Simulation summary

1. MnAlF5 (Immm), +2.4% biaxial strain in the (100) plane: LDA net magnetic moment μ 0.71 Bohr magnetons per atom
2. NiWO4 (P2/c), -1.5% biaxial strain in the (100) plane: HSE06 (remark: not the ground state) net magnetic moment μ 0.33 Bohr magnetons per atom
3. CsLiMnTe2 (I-4m2), +0.8% biaxial strain in the (001) plane: HSEsol (remark: not the ground state) net magnetic moment μ 1.00 Bohr magnetons per atom
4. NiCoSe2 (R-3m): MS-PBEl net magnetic moment μ 0.19 Bohr magnetons per atom
5. A15 V3Al, +0.75% uniaxial strain along [110]: PBEsol net magnetic moment μ 0.00 Bohr magnetons per atom
6. TiCrNiAl (F-43m), -1.2% uniaxial strain along [001]: HSE06 net magnetic moment μ 1.25 Bohr magnetons per atom
7. Co2FeSi (Fm-3m), -1.2% uniaxial strain along [001]: r2SCAN+SOC net magnetic moment μ 1.49 Bohr magnetons per atom [experiment: unstrained Co2FeSi (full Heusler L21, Fm-3m): saturation moment per atom = 1.488 μB]
8. SrMoF6 (P312), +1.6% biaxial strain in the (11-20) plane, other dimensions held: PBEsol net magnetic moment μ 0.25 Bohr magnetons per atom